Simulation summary

N12 predicts that a neutral antimony vacancy (VSb) in tetragonal In2GaAsSb2 [I-4m2, no. 119] (supercell of 30 atoms) has a computed max. energy gap near E_F of 0.331 eV and a computed energy of the lowest unoccupied state relative to the highest occupied state of 0.000 eV. HSE12 gives a cobalt-for-iron substitution (CoFe) in a sheet of YFeF6 (25% Co doping) a computed max. energy gap near E_F of 5.551 eV, a computed energy of the lowest unoccupied state relative to the highest occupied state of 5.551 eV, a net spin magnetic moment per cell of 15 Bohr magnetons and a largest local magnetic moment (spin contribution) of 4.400 Bohr magnetons. GW (G₀W₀@HSE06) gives an arsenic-for-nitrogen substitution (AsN) (next to 1 Ge and 3 Si) in rhombohedral SnGe2Si3N8 [R-3m, no. 166] (1 out of 16) a computed max. energy gap near E_F of 1.612 eV and a computed energy of the lowest unoccupied state relative to the highest occupied state of 1.612 eV. DFT-HSE06 predicts that an antimony-for-cadmium substitution (SbCd) (site 1 of 2) in monoclinic CdHgSSe [Pm, no. 6] (1 out of 8) has a computed max. energy gap near E_F of 0.633 eV and a computed energy of the lowest unoccupied state relative to the highest occupied state of 0.000 eV. DFT-HSE06 gives juangodoyite Na2CuC2O6 [P21/c] (remark: doubtful) a computed max. energy gap near E_F of 3.739 eV. DD-RSH-CAM predicts that GeSi7 [P-4m2] has a computed max. energy gap near E_F of 1.050 eV and a computed energy of the lowest unoccupied state relative to the highest occupied state of 1.050 eV. r2SCAN+D3(BJ)-ATM predicts that In substituting for Ga (site 4 of 4) in Ga4Al3N7 [Cm] (1 in 8) has a computed max. energy gap near E_F of 2.830 eV and a computed energy of the lowest unoccupied state relative to the highest occupied state of 2.830 eV. DFT-r2SCAN gives a neutral gallium vacancy (VGa) (site 2 of 7) in monoclinic Ga7P4AsSb2 [Cm, no. 8] (supercell of 28 atoms) a computed max. energy gap near E_F of 0.807 eV and a computed energy of the lowest unoccupied state relative to the highest occupied state of 0.000 eV. DFT-HSE06 predicts that S substituting for Se (site 2 of 3) in a sheet of Mo2Se3Te (1 in 18) has a computed max. energy gap near E_F of 1.819 eV and a computed energy of the lowest unoccupied state relative to the highest occupied state of 1.819 eV. WC gives orthorhombic K2NaI3 [Immm, no. 71] a computed max. energy gap near E_F of 3.765 eV and a computed energy of the lowest unoccupied state relative to the highest occupied state of 3.765 eV. DFT-HSE06 predicts that a selenium-for-zinc substitution (SeZn) (site 1 of 2) in monoclinic Zn3Ta2O8 [C2/c, no. 15] (1 out of 6) has a computed max. energy gap near E_F of 3.199 eV and a computed energy of the lowest unoccupied state relative to the highest occupied state of 3.199 eV. Experiment gives undoped Zn3Ta2O8 (C2/c) a band gap of 4.5 eV (powder, UV-Vis diffuse reflectance). revPBE0 predicts that a chlorine-for-oxygen substitution (ClO) (site 1 of 2) in rhombohedral CaNi4O8 [R-3m, no. 166] (1 out of 16) has a computed max. energy gap near E_F of 1.995 eV, a computed energy of the lowest unoccupied state relative to the highest occupied state of 1.995 eV, a net spin magnetic moment per cell of 5 Bohr magnetons and a largest local magnetic moment (spin contribution) of 1.736 Bohr magnetons. r2SCANh predicts that a neutral aluminum vacancy (VAl) in monoclinic HAlSO5 [C2/c, no. 15] (supercell of 32 atoms) has a computed max. energy gap near E_F of 5.639 eV, a computed energy of the lowest unoccupied state relative to the highest occupied state of 0.000 eV, a net spin magnetic moment per cell of 3 Bohr magnetons and a largest local magnetic moment (spin contribution) of 0.723 Bohr magnetons. PBE0 predicts that neutral gallium on the indium site (GaIn) (site 1 of 2) in monoclinic Sc3In3Ga2N8 [C2/m, no. 12] (supercell of 48 atoms) has a computed max. energy gap near E_F of 3.186 eV and a computed energy of the lowest unoccupied state relative to the highest occupied state of 3.186 eV. optPBE-vdW gives an antimony-for-cadmium substitution (SbCd) (site 1 of 3) in monoclinic ordered Mg0.4Cd0.6Te [Cm, no. 8] (1 out of 9) (remark: doubtful) a computed max. energy gap near E_F of 0.551 eV. When Mg0.4Cd0.6Te (alloy, F-43m) is measured, the band gap is 2.35 eV (film, 5 K). DFT-r2SCAN gives monoclinic Sc2C3N6 [C2/m, no. 12] a computed max. energy gap near E_F of 2.060 eV and a computed energy of the lowest unoccupied state relative to the highest occupied state of 2.060 eV. B3LYP predicts that W substituting for Sn in SrSnO3 [Imma] (1 in 6) has a computed max. energy gap near E_F of 3.288 eV, a computed energy of the lowest unoccupied state relative to the highest occupied state of 0.723 eV and a net spin magnetic moment per cell of 2 Bohr magnetons. Experiment gives SrSnO3 (Pnma) an optical gap of 3.88 eV (298 K, direct allowed transition, undoped, UV-visible absorption). r2SCAN+D3(BJ)-ATM gives HfO2 [Pbcn] a computed max. energy gap near E_F of 5.326 eV and a computed energy of the lowest unoccupied state relative to the highest occupied state of 5.326 eV. When HfO2 (phase not stated) is measured, the band gap is 5.5 eV (bulk). DD-RSH-CAM+SOC predicts that a neutral oxygen vacancy (VO) (site 1 of 3) in monoclinic SrHfP2O8 [C2/m, no. 12] (supercell of 36 atoms) has a computed max. energy gap near E_F of 7.244 eV and a computed energy of the lowest unoccupied state relative to the highest occupied state of 7.244 eV. DD-RSH-CAM gives a neutral In-on-Al antisite in In3AlN4 [Pmn21] (32-atom cell) a computed max. energy gap near E_F of 1.469 eV and a computed energy of the lowest unoccupied state relative to the highest occupied state of 1.469 eV. DFT-HSE06 predicts that an aluminum-for-indium substitution (AlIn) (site 3 of 5) in trigonal In5Ga3P4As4 [P3m1, no. 156] (1 out of 15) has a computed max. energy gap near E_F of 0.934 eV and a computed energy of the lowest unoccupied state relative to the highest occupied state of 0.934 eV. WC gives Sb substituting for Sn in CaBi2SnO6 [R3] (1 in 4) a computed max. energy gap near E_F of 2.924 eV and a computed energy of the lowest unoccupied state relative to the highest occupied state of 0.000 eV. EV93 gives monoclinic Mg2Cd2ZnS5 [Cm, no. 8] a computed max. energy gap near E_F of 2.750 eV and a computed energy of the lowest unoccupied state relative to the highest occupied state of 2.750 eV. DFT-HSE06 predicts that neutral aluminum on the zinc site (AlZn) (site 2 of 3) in rhombohedral ScZn3AlO6 [R3m, no. 160] (supercell of 33 atoms) (remark: doubtful: the k-mesh, or the interpolation on it, may be too coarse) has a computed max. energy gap near E_F of 3.345 eV. r2SCANh gives P substituting for N (site 2 of 4) in ScGa3Al2N6 [R3] (1 in 24) a computed max. energy gap near E_F of 3.701 eV and a computed energy of the lowest unoccupied state relative to the highest occupied state of 3.701 eV. DFT-HSE06 gives tetragonal HfZr2TiO8 [P-42m, no. 111] a computed max. energy gap near E_F of 5.104 eV and a computed energy of the lowest unoccupied state relative to the highest occupied state of 5.104 eV. DFT-HSE06 gives an aluminum-for-niobium substitution (AlNb) in triclinic Nb2O5 [P-1, no. 2] (1 out of 8) (remark: doubtful) a computed max. energy gap near E_F of 1.282 eV. In experiments on undoped Nb2O5 (phase not stated), the band gap is 3.4 eV (approximate). DFT-HSE06 predicts that Ta substituting for Mo in Cs3MoO3F3 [R3] (1 in 4) has a computed max. energy gap near E_F of 3.528 eV, a computed energy of the lowest unoccupied state relative to the highest occupied state of 1.591 eV, a net spin magnetic moment per cell of 1 Bohr magnetons and a largest local magnetic moment (spin contribution) of 0.351 Bohr magnetons. optB88-vdW predicts that monoclinic ordered Si0.5Ge0.5 [C2, no. 5] has a computed max. energy gap near E_F of 0.545 eV and a computed energy of the lowest unoccupied state relative to the highest occupied state of 0.545 eV. Measurements on Si0.5Ge0.5 (alloy, amorphous) find an optical gap of 1.43 eV (film, hydrogenated a-Si,Ge:H, about 50 at.% Ge, magnetron sputtered, Tauc plot). HSE06+D3(BJ) predicts that a chlorine-for-selenium substitution (ClSe) (site 3 of 7) in trigonal InGa7TeSe7 [P3m1, no. 156] (1 out of 21) has a computed max. energy gap near E_F of 1.169 eV, a computed energy of the lowest unoccupied state relative to the highest occupied state of 0.000 eV and a largest local magnetic moment (spin contribution) of 0.074 Bohr magnetons. PBEsol0 gives Os substituting for Fe in ε-FeSi [P213] (1 in 16) a computed max. energy gap near E_F of 2.058 eV and a computed energy of the lowest unoccupied state relative to the highest occupied state of 2.058 eV. In experiments on undoped FeSi (P213), the band gap is 0.06 eV (electrical transport). DD-r2SCANH predicts that a hafnium-for-cadmium substitution (HfCd) in wurtz-stannite Ag2CdSiS4 (1 out of 4) has a computed max. energy gap near E_F of 2.363 eV and a computed energy of the lowest unoccupied state relative to the highest occupied state of 0.510 eV. In experiments on undoped Ag2CdSiS4 (Pmn21), the band gap is 2.56 eV (powder, diffuse reflectance).